First-principles data

InGaAlSb3 [Imm2] | PET-OMat-S (machine-learned potential) | V/N: 32.2 Å³/atom
Ti2WMoAl12 [I4/mmm] | EAM (force field) (remark: doubtful: it relaxed to a cell whose proportions differ from the given one's by over 8%) | V/N: 16.9 Å³/atom
MnFeP2 [Cc] | GGA-PBEsol | V/N: 11.2 Å³/atom
TiMn2 Laves phase | GGA-PBE | V/N: 12.6 Å³/atom; vs measured: volume = 13.38 Å³/atom (diffraction)
SrAl2TiO6 [I-42m] | RPBE | V/N: 10.5 Å³/atom
NbWMo5 [Fmm2], -0.8% uniaxial strain along [001] | PET-OMAD-S (machine-learned potential) | V/N: 15.6 Å³/atom
cubic GeSe | r²SCAN | V/N: 22.1 Å³/atom; vs measured: GeSe (Pnma): volume = 22.91 Å³/atom (diffraction)
LaCu2Sn2 [P4/nmm], +3% uniaxial strain along [001] | GGA-PBE | V/N: 22.1 Å³/atom; vs measured: unstrained LaCu2Sn2 (P4/nmm): volume = 20.94 Å³/atom (diffraction)